LiCuIn<sub>2</sub>Se<sub>4</sub> in I-4, tetragonal (-3.6% (001) biaxial strain, out-of-plane dimension fixed) was studied in DFT-PBE, where its wavenumber of the lowest-lying optical phonon at the Brillouin zone centre (negative if imaginary) equals 50.77 cm^-1. Al<sub>4</sub>SbPS<sub>3</sub> in P-6m2, hexagonal (external pressure of 8 GPa) was studied in PBE+D3(BJ), where its computed E<sub>gap</sub> equals 0.0 eV. Within PBE+D3(BJ), MoReS<sub>3</sub>Se in P3m1, trigonal (biaxial ε<sub>∥</sub> = -1.5%, (0001) plane) is found to have an a-axis lattice constant of 3.088 Å, a lattice constant c of 12.50 Å, a ρ of 7.354 g/cc, an average nearest-neighbor distance ⟨d<sub>NN</sub>⟩ of 2.414 Å, a minimum first-shell distance around Re of 2.361 Å and a distance from rhenium to the furthest atom in its first coordination sphere of 2.595 Å. Within DFT-PBE, HfZrN<sub>2</sub> in P-6m2, hexagonal (+1% [1-100] uniaxial strain) is found to have a volume per atom of 12 Å³ per atom. Within MS2, lithium gallium sulfide (LiGaS<sub>2</sub>) in P3m1, trigonal (remark: doubtful: it includes the strain energy of another functional's geometry) is found to have a heat of formation of -0.7 eV atom⁻¹. Within PW91, CoNi<sub>2</sub>Si<sub>6</sub> in I4/mmm, tetragonal (remark: doubtful: it includes the strain energy of another functional's geometry) is found to have a heat of formation of -0.4 eV atom⁻¹. Within DFT-PBE, Li8HfO6 in R-3 is found to have a direction-averaged hole mass m<sub>h</sub> (harmonic mean) of 1.295 m₀. Co<sub>4</sub>GePt in P-6m2, hexagonal (in the Co<sub>4</sub>GeSi lattice) was studied in DFT-PBE, where its computed E<sub>gap</sub> equals 0.0 eV. antimony(III) fluoride (SbF<sub>3</sub>) in Fm-3m, cubic was studied in GLLB-SC, where its computed min. direct gap equals 6.535 eV. GeTiO<sub>3</sub> in P4mm, tetragonal was studied in AM05, where its direction-averaged hole mass m<sub>h</sub> (harmonic mean) equals 0.645 m₀. Al<sub>3</sub>Sb<sub>2</sub>As in I-4m2, tetragonal was studied in optB88-vdW, where its computed E<sub>gap</sub> equals 1.0 eV. Within DFT-PBE, CdZnSeTe in R3m (-1.2% biaxial strain in the (10-10) plane) is found to have a strain-induced change in total energy of 1.453 meV atom⁻¹ and an average in-plane normal stress (+ tensile, − compressive) of -0.900 GPa. Within MACE-MPA-0 (machine-learned potential), TiNiGeSi in Pm, monoclinic (+1.6% (001) biaxial strain, out-of-plane dimension fixed) is found to have a strain-induced change in total energy of 5.520 meV atom⁻¹ and an average in-plane normal stress (+ tensile, − compressive) of 3.720 GPa. Within CHGNet 0.3.0 (machine-learned potential), Li4ReO4 in I4/m (remark: doubtful: it relaxed to a cell whose proportions differ from the given one's by over 8%; without LO-TO splitting) is found to have a highest optical phonon frequency at Γ of 788 cm^-1. HfSiC<sub>2</sub> in P3m1, trigonal was studied in DFT-PBE (remark: doubtful), where its electron band mass equals 0.64 m₀. HfTi<sub>3</sub>O<sub>8</sub> in Cmmm, orthorhombic (biaxial ε<sub>∥</sub> = -1.5%, (010) plane) was studied in CHGNet 0.3.0 (machine-learned potential), where its strain-induced change in total energy equals 8.735 meV atom⁻¹ and its average in-plane normal stress (+ tensile, − compressive) equals -8.606 GPa. epsilon-Ti2N in P42/mnm was studied in PET-OMat-S (machine-learned potential), where its heat of formation equals -1.4 eV atom⁻¹. In experiments on it, the formation enthalpy is -1.373 eV/atom (handbook value quoted as experimental). Within DFT-PBE, TaAg<sub>3</sub> in Pm-3m, cubic (-1.5% [111] uniaxial strain) is found to have a volume per atom of 18 Å³ per atom. SnHfO<sub>4</sub> in Cmmm, orthorhombic was studied in PET-OMat-S+D3(BJ) (machine-learned potential), where its volume per atom equals 13 Å³ per atom. Within DFT-PBE, Ba2ZrSnO6 in P4/mmm is found to have an electron band mass of 0.31 m₀. Pb<sub>3</sub>ZrTi<sub>2</sub>O<sub>9</sub> in Pm, monoclinic was studied in DFT-PBEsol (remark: doubtful), where its electron band mass equals 1.01 m₀. nickel disilicide (NiSi<sub>2</sub>) in Fm-3m, cubic was studied in DFT-r2SCAN, where its electronic DOS in a window of about ±0.2 eV centered on the Fermi energy equals 0.271 states/eV per atom and its mean magnitude of the group velocity on the Fermi surface equals 6.649 10⁵ m/s. Within DFT-PBE, RuIrNiSi<sub>6</sub> in I4mm, tetragonal is found to have a volume per atom of 15 Å³ per atom. Pt<sub>2</sub>GeSi in P2<sub>1</sub>/m, monoclinic was studied in DFT-PBEsol, where its ρ equals 13.07 g/cc, its average nearest-neighbor distance ⟨d<sub>NN</sub>⟩ equals 2.445 Å, its a-axis lattice constant equals 5.663 Å, its b-axis length equals 3.645 Å, its lattice constant c equals 6.043 Å and its β (conventional cell) equals 90.28 degrees. Within DFT-HSE06, rutile germanium oxide is found to have a computed min. direct gap of 3.531 eV. In experiments on it, the band gap is 4.68 eV (rutile, 10 K, optical absorption). Within DFT-PBEsol, rutile WO2 in P42/mnm is found to have a ρ of 10.94 g/cc, an average nearest-neighbor distance ⟨d<sub>NN</sub>⟩ of 1.965 Å, an a-axis lattice constant of 4.955 Å, a lattice constant c of 2.670 Å and an average distance from the W site to its 6 nearest neighbors of 2.013 Å. In experiments on WO2 (P21/c), the density is 11.05 g/cm³. Within SCAN, Hf<sub>3</sub>Ti<sub>4</sub>N<sub>7</sub> in R-3m, rhombohedral (external pressure of 4 GPa) is found to have an electronic DOS in a window of about ±0.4 eV centered on the Fermi energy of 0.355 states/eV per atom. WMoSeTe<sub>3</sub> in P3m1, trigonal (biaxial ε<sub>∥</sub> = +0.5%, (0001) plane) was studied in rSCAN, where its computed E<sub>gap</sub> equals 0.6 eV. Within DFT-PBEsol, CuIn<sub>2</sub> in Amm2, orthorhombic (external pressure of 2 GPa) is found to have an a-axis lattice constant of 4.178 Å, a b-axis length of 3.038 Å, a lattice constant c of 19.62 Å, a ρ of 7.818 g/cc, an average nearest-neighbor distance ⟨d<sub>NN</sub>⟩ of 2.720 Å and a minimum first-shell distance around In of 2.589 Å. marcasite iron disulphide (biaxial ε<sub>∥</sub> = +1%, (001) plane) was studied in PET-OMAD-S (machine-learned potential), where its strain-induced change in total energy equals 2.971 meV atom⁻¹ and its average in-plane normal stress (+ tensile, − compressive) equals 3.615 GPa. Within PBE+U, Na<sub>3</sub>LiNiO<sub>3</sub> in Cc, monoclinic is found to have a net magnetic moment μ of 0.2 Bohr magnetons per atom. Within DFT-PBEsol, InGa<sub>2</sub>P<sub>3</sub> in P3m1, trigonal is found to have an elastic Debye temperature θ<sub>D</sub> of 372.4 K.